Simulation summary

VPt<sub>4</sub> [I4/m] by PET-OMat-S (machine-learned potential) → formation energy per atom -0.4 eV atom⁻¹
Ti<sub>2</sub>SnC MAX phase by OFR2 (remark: doubtful: it includes the strain energy of another functional's geometry) → formation energy per atom -0.8 eV atom⁻¹
Co2CuPtNi2Si6 [Pc], 2 + 2 superlattice by PET-OMat-S (machine-learned potential) → incompressibility 159 GPa
Sr<sub>2</sub>Cu<sub>2</sub>AlGaN<sub>2</sub> [P4mm], SL with (m, n) = (1, 1) by HSE06 → formation energy per atom -0.4 eV atom⁻¹
LaZrCo2SiGe [P2/c], 2 + 2 superlattice by PBEsol → calculated E<sub>gap</sub> 0.0 eV
LaFI<sub>2</sub>, 2D sheet, bilayer, parallel stacking, I over La by HSE12 → calculated minimum direct energy gap 4.116 eV
LaScAg<sub>2</sub>Cd<sub>2</sub>P<sub>4</sub> [P3m1], SL with (m, n) = (2, 2) by PBEsol → average volume per atom 20 Å^3/atom
MnRuP<sub>4</sub> [P2/m] by LDA → calculated E<sub>gap</sub> 0.0 eV
YSiGe [P6/mmm], SL with (m, n) = (2, 2) by PET-OMAD-S (machine-learned potential) → formation energy per atom -0.6 eV atom⁻¹
ZnSnGePBi [P1] by r²SCAN → average DOS within approximately ±0.4 eV of the Fermi level 0.155 states/eV per atom
TiRhNi<sub>4</sub> [F-43m] by r2SCAN+rVV10 → formation energy per atom -0.3 eV atom⁻¹
PtMn4 [I4/m] by r²SCAN (remark: not the ground state; doubtful: two programs disagree under PBEsol) → reflectivity at 589 nm 70.52 %, k (589 nm) 5.340, k (193 nm) 2.353
Zn<sub>3</sub>Ir<sub>3</sub>Co<sub>2</sub> [Pmmn], SL with (m, n) = (2, 2) by PBEsol (remark: doubtful) → average volume per atom 13 Å^3/atom
ScTe [P6<sub>3</sub>/mmc] by PBEsol → average volume per atom 24 Å^3/atom; vs lab value: volume 24.71 Å³/atom (293 K, diffraction)
GdScCu<sub>4</sub> [Pmma], SL with (m, n) = (1, 1) by PBEsol → average DOS within approximately ±0.4 eV of the Fermi level 0.726 states/eV per atom, spin polarisation near the Fermi level -6.82 %, Hill-averaged shear modulus G<sub>H</sub> 21.56 GPa, Hill-averaged Young's modulus 60.29 GPa, maximum atom-resolved spin moment 7.008 μB, Voigt-Reuss-Hill Poisson ratio ν<sub>VRH</sub> 0.398
Y<sub>2</sub>Ir<sub>3</sub>Ga [R-3m] by MACE-MPA-0 (machine-learned potential) → incompressibility 152 GPa
LaCoPt [Imma] by r²SCAN → calculated E<sub>gap</sub> 0.0 eV
MoWPt<sub>4</sub> [Pmmm], SL with (m, n) = (1, 1) by revTPSS → calculated E<sub>gap</sub> 0.0 eV
AgCuCdSnS<sub>4</sub> [I-4] by MACE-MPA-0 (machine-learned potential) → incompressibility 53 GPa
MgMnSe<sub>2</sub> [P4/nmm], SL with (m, n) = (2, 2) by r²SCAN (remark: not the ground state) → formation energy per atom -1.2 eV atom⁻¹
BaSrAu2Si2 [P-6m2], 4 + 4 superlattice by SevenNet-l3i5 (machine-learned potential) → formation energy per atom -0.6 eV atom⁻¹
LaScZr2P4 [P2/m], 1 + 1 superlattice by HSE06 → average DOS within approximately ±0.4 eV of the Fermi level 0.311 states/eV per atom
Fe2CoPt [I4/mmm] by PBEsol+SOC → net magnetization 1.8 μB/atom
MnFeNi4Ga2 [P4/mmm] by r²SCAN → net magnetization 1.1 μB/atom